Calculated properties

Within r²SCAN, Sn3C2Ge [P3m1] is found to have a density of 6.306 g/cm³, a mean distance to the nearest neighbour of 2.267 Å, a lattice constant a of 3.795 Å, a lattice constant c of 9.562 Å and a mean distance from the Sn site to its first shell of neighbours of 2.266 Å.

Within GGA-PBEsol, B2 MgAu is found to have a density of 10.60 g/cm³, a mean distance to the nearest neighbour of 2.824 Å, a lattice constant a of 3.261 Å and a mean distance from the Mg site to its 8 nearest neighbours of 2.824 Å. As measured, MgAu (Pm-3m) has a = 3.259 Å (diffraction).

Hg6S2Se3Te [P3m1] was studied in DFT-LDA, where its density equals 8.188 g/cm³, its mean distance to the nearest neighbour equals 2.584 Å, its lattice constant a equals 4.266 Å, its lattice constant c equals 21.00 Å and its mean distance from the Hg site to its 4 nearest neighbours equals 2.620 Å.

TlGaPAs [R3m, No. 160] was studied in GGA-PBE, where its density equals 6.039 g/cm³, its mean distance to the nearest neighbour equals 2.526 Å, its lattice constant a equals 4.178 Å, its lattice constant c equals 20.74 Å and its mean distance from the Tl site to its 4 nearest neighbours equals 2.651 Å.

zinc-blende ZnS ((001) in-plane biaxial strain of -2.4%) was studied in GGA-PBEsol, where its density equals 4.292 g/cm³, its mean distance to the nearest neighbour equals 2.306 Å, its shortest distance from Zn to its first shell of neighbours equals 2.306 Å, its longest distance from Zn to its first shell of neighbours equals 2.306 Å and its strain normal to the (001) plane equals 2.869 %. In the lab, unstrained ZnS (sphalerite, F-43m) shows a density of 4.1 g/cm³.

Within GGA-PBEsol, In$_2$GaAs$_2$Sb [P3m1, No. 156] is found to have a density of 5.566 g/cm³, a mean distance to the nearest neighbour of 2.584 Å, a lattice constant a of 4.306 Å, a lattice constant c of 10.61 Å and a mean distance from the As site to its 4 nearest neighbours of 2.593 Å.

Within GGA-PBE, HfZr3O8 [P-42m] is found to have a density of 7.000 g/cm³ and a mean distance to the nearest neighbour of 2.071 Å.

Ag2EuKAs2 [P-3m1] was studied in GGA-PBEsol, where its density equals 6.304 g/cm³, its mean distance to the nearest neighbour equals 2.810 Å, its lattice constant a equals 4.438 Å, its lattice constant c equals 8.596 Å and its mean distance from the Ag site to its 3 nearest neighbours equals 2.571 Å.

Within GGA-PBEsol, rock-salt ZrC [Fm-3m] is found to have a density of 6.737 g/cm³, a mean distance to the nearest neighbour of 2.334 Å, a lattice constant a of 4.669 Å and a mean distance from the Zr site to its 6 nearest neighbours of 2.334 Å. As measured, it has a density of 6.6 g/cm³ (cubic face-centered) and a = 4.68 Å (fcc, pyrolytic deposit).

elpasolite CLYC [Fm$\bar{3}$m, No. 225] ((110) in-plane biaxial strain of +0.5%) was studied in GGA-PBE, where its density equals 3.171 g/cm³, its mean distance to the nearest neighbour equals 2.868 Å, its shortest distance from Y to its first shell of neighbours equals 2.648 Å, its longest distance from Y to its first shell of neighbours equals 2.649 Å and its strain normal to the (110) plane equals -0.352 %. In experiments on unstrained Cs2LiYCl6 (Fm-3m), the density is 3.31 g/cm³.

Within GGA-PBE, Cs$_4$BiTaCl$_{12}$ [R$\bar{3}$m, No. 166] is found to have a density of 3.358 g/cm³, a mean distance to the nearest neighbour of 2.770 Å, a lattice constant a of 7.755 Å and a mean distance from the Ta site to its 6 nearest neighbours of 2.375 Å.

RhCoNi$_2$ [C2/m, No. 12] was studied in GGA-PBEsol, where its density equals 10.20 g/cm³, its mean distance to the nearest neighbour equals 2.484 Å, its lattice constant a equals 8.362 Å, its lattice constant b equals 2.548 Å, its lattice constant c equals 4.340 Å and its β of the conventional cell equals 100.6 °.

fcc copper was studied in GGA-PBE, where its density equals 8.906 g/cm³, its mean distance to the nearest neighbour equals 2.559 Å, its lattice constant a equals 3.619 Å and its mean distance from the Cu site to its 12 nearest neighbours equals 2.559 Å. Measurements on it find a density of 8940 kg/m³ (annealed) and a = 3.6 Å.

InGaAlAs$_3$ [Pmn2$_1$, No. 31] was studied in GGA-PBEsol, where its density equals 4.914 g/cm³ and its mean distance to the nearest neighbour equals 2.484 Å.

Within PBE+D3(BJ), ScBi2SbS6 [R3m] is found to have a density of 5.418 g/cm³, a mean distance to the nearest neighbour of 2.680 Å, a lattice constant a of 3.889 Å, a lattice constant c of 54.54 Å and a mean distance from the S site to its first shell of neighbours of 2.766 Å.

Within GGA-PBEsol, HfNbTi$_2$O$_8$ [P422, No. 89] (remark: doubtful: the cells may differ in a second way, such as a distortion that only some of them made, so their differences needn't come from the stated change) is found to have a density of 6.793 g/cm³, a mean distance to the nearest neighbour of 1.924 Å, a shortest distance from Nb to its first shell of neighbours of 2.138 Å and a longest distance from Nb to its first shell of neighbours of 2.138 Å.

Within GGA-PBEsol, Ni3PdIn2 [I4mm] is found to have a density of 9.478 g/cm³, a mean distance to the nearest neighbour of 2.540 Å, a lattice constant a of 3.795 Å, a lattice constant c of 12.46 Å and a mean distance from the Pd site to its 9 nearest neighbours of 2.643 Å.

Within GGA-PBEsol, PbSrZr$_2$O$_6$ [P4/mmm, No. 123] is found to have a density of 6.719 g/cm³, a mean distance to the nearest neighbour of 2.236 Å, a lattice constant a of 4.137 Å, a lattice constant c of 8.279 Å and a mean distance from the Pb site to its 12 nearest neighbours of 2.950 Å.

Within GGA-PBEsol, copper stannate (CuSnO$_3$) [R$\bar{3}$, No. 148] is found to have a density of 6.788 g/cm³, a mean distance to the nearest neighbour of 2.042 Å, a lattice constant a of 5.300 Å, a lattice constant c of 13.89 Å and a mean distance from the Cu site to its 6 nearest neighbours of 2.109 Å.

rock-salt indium antimonide was studied in GGA-PBEsol, where its density equals 7.218 g/cm³, its mean distance to the nearest neighbour equals 3.008 Å, its lattice constant a equals 6.016 Å and its mean distance from the In site to its 6 nearest neighbours equals 3.008 Å. When InSb (F-43m) is measured, the density is 5.775 g/cm³ (298 K).

Within GGA-PBE, TiMg2GeS6 [R3] is found to have a density of 3.066 g/cm³, a mean distance to the nearest neighbour of 2.423 Å, a lattice constant a of 6.270 Å, a lattice constant c of 17.25 Å and a mean distance from the S site to its 4 nearest neighbours of 2.525 Å.

tin dioxide (SnO$_2$) [I$\bar{4}$2d, No. 122] was studied in GGA-PBEsol, where its density equals 3.796 g/cm³, its mean distance to the nearest neighbour equals 1.955 Å, its lattice constant a equals 5.791 Å, its lattice constant c equals 7.863 Å and its mean distance from the O site to its 2 nearest neighbours equals 1.955 Å. In experiments on SnO2 (P42/mnm), the density is 7 g/cm³ (288 to 298 K).

Within GGA-PBEsol, LuYFe4 [F-43m] is found to have a density of 9.170 g/cm³, a mean distance to the nearest neighbour of 2.639 Å, a lattice constant a of 7.067 Å and a mean distance from the Y site to its 16 nearest neighbours of 2.963 Å.

Within DFT-LDA, MnNiAg$_2$ [P4/mmm, No. 123] is found to have a density of 9.829 g/cm³, a mean distance to the nearest neighbour of 2.629 Å, a lattice constant a of 3.189 Å, a lattice constant c of 5.470 Å and a mean distance from the Ag site to its 12 nearest neighbours of 2.746 Å.